tungsten (#229), ε_biax = -1.5% in the (001) plane by PET-OMat-S (machine-learned potential) -> volume per atom 16 Å^3/atom; vs measured: unstrained W (Im-3m): volume 15.85 Å³/atom (298 K, diffraction)
Au₂In₃Pd₂Sn (#38), [001] axis strained uniaxially by -1.2% by MACE-MPA-0 (machine-learned potential) -> volume per atom 20 Å^3/atom
AlGe2TaO6 (Fm-3m) by PET-OMAD-S (machine-learned potential) -> volume per atom 11 Å^3/atom
B₂Ga₂N₃P (#156) by PBEsol -> volume per atom 10 Å^3/atom